Calculated properties

Task: estimate the r2SCAN meta-GGA result for Ca₁₁CdO₁₂ [P4/mmm].
Answer: atomic volume 13.7 Å³/atom

Task: estimate the r2SCAN meta-GGA result for MoO₃ [Ama2].
Answer: atomic volume 15.8 Å³/atom
In experiments on MoO3 (Pnma), the volume is 12.69 Å³/atom (diffraction).

Task: estimate the r2SCAN meta-GGA result for FeNi₆Al [P4/mmm].
Answer: atomic volume 10.9 Å³/atom

Task: estimate the r2SCAN meta-GGA result for Sc₄C₂SBr [P-6m2].
Answer: atomic volume 16.2 Å³/atom

Q: What does DFT (PBEsol) give for CsSr₃Pd₈Ge₂As₆ [P4/mmm]?
A: The atomic volume is 20.8 Å³/atom.

Q: What does r2SCAN meta-GGA give for CsSrRu₃RhAs₄ [Pmm2]?
A: The atomic volume is 22.3 Å³/atom.

Q: What does HSE06 hybrid DFT give for AlTe [P6₃/mmc]?
A: The atomic volume is 33.9 Å³/atom.

Q: What does r2SCAN meta-GGA give for TlLa₄AlTiTa₄O₂₀ [P-1]?
A: The atomic volume is 15.0 Å³/atom.

Q: What does r²SCAN+U+rVV10 give for HgTiO₃ [R-3]?
A: The atomic volume is 12.3 Å³/atom.

Task: estimate the r2SCAN meta-GGA result for NaTh₂S₃ [C2/m].
Answer: atomic volume 23.2 Å³/atom

Q: What does r2SCAN meta-GGA give for Ta2AlSi2 [P4/mbm]?
A: The atomic volume is 14.9 Å³/atom.

Task: estimate the r2SCAN meta-GGA result for Ba₄Bi₃ReO₁₂ [R3c].
Answer: atomic volume 17.6 Å³/atom

Task: estimate the r2SCAN meta-GGA result for Si₃₉BC₃₉As [P1].
Answer: atomic volume 10.4 Å³/atom

Q: What does r²SCAN+U give for TiRe₂O₆ [Pbcn]?
A: The atomic volume is 10.4 Å³/atom.

Task: estimate the r²SCAN+rVV10 result for Sn₃Ge₂₀ [Pm-3n].
Answer: atomic volume 27.3 Å³/atom

Task: estimate the DFT-LDA result for ScHfN [R3m].
Answer: atomic volume 14.4 Å³/atom

Task: estimate the r2SCAN meta-GGA result for Zr₄SnTa₂O₁₄ [C2/c].
Answer: atomic volume 12.3 Å³/atom

Task: estimate the r2SCAN meta-GGA result for Hf₁₆AgC₁₂S₈ [P2/m].
Answer: atomic volume 15.4 Å³/atom

Q: What does HSE06 hybrid DFT give for Se₄₈S₇ [C2]?
A: The atomic volume is 34.6 Å³/atom.

Q: What does DFT (PBEsol) give for Sr2PbO4 [Pbam]?
A: The atomic volume is 15.5 Å³/atom.
Measurements on Sr2PbO4 (Pbam) find a volume of 15.47 Å³/atom (diffraction).

Q: What does r2SCAN meta-GGA give for Cu₆AuGa₃Al₄O₁₄ [R3]?
A: The atomic volume is 10.5 Å³/atom.

Task: estimate the r2SCAN meta-GGA result for V10Re3Fe3Sb2 [Pmm2].
Answer: atomic volume 14.9 Å³/atom

Task: estimate the r²SCAN+rVV10 result for Mg₈TcSn₇Sb₁₆ [P-4].
Answer: atomic volume 33.8 Å³/atom

Q: What does r²SCAN+rVV10 give for AuHg₂ [P6₃/mmc]?
A: The atomic volume is 21.0 Å³/atom.

Task: estimate the r²SCANh result for La₈RhTi₇Nb₇MoO₄₈ [P1].
Answer: atomic volume 12.6 Å³/atom

Task: estimate the r2SCAN meta-GGA result for Li5Pd3H5 [P4/mmm].
Answer: atomic volume 9.9 Å³/atom

Q: What does HSE06 hybrid DFT give for Cs9AlTe2F8 [P-3m1]?
A: The atomic volume is 30.6 Å³/atom.

Task: estimate the r2SCAN meta-GGA result for Tm₂ZrNi₂ [Pnnm].
Answer: atomic volume 20.3 Å³/atom

Q: What does HSE06 hybrid DFT give for PbCu2SiS4 [P3121]?
A: The atomic volume is 20.4 Å³/atom.

Q: What does r2SCAN meta-GGA give for MgAl₂Ge₂ [P-3m1]?
A: The atomic volume is 19.6 Å³/atom.

Q: What does r²SCAN+rVV10 give for In₃SbSe₃ [P3m1]?
A: The atomic volume is 30.4 Å³/atom.

Task: estimate the r2SCAN meta-GGA result for Rh₇CuGe₈ [Pm].
Answer: atomic volume 15.2 Å³/atom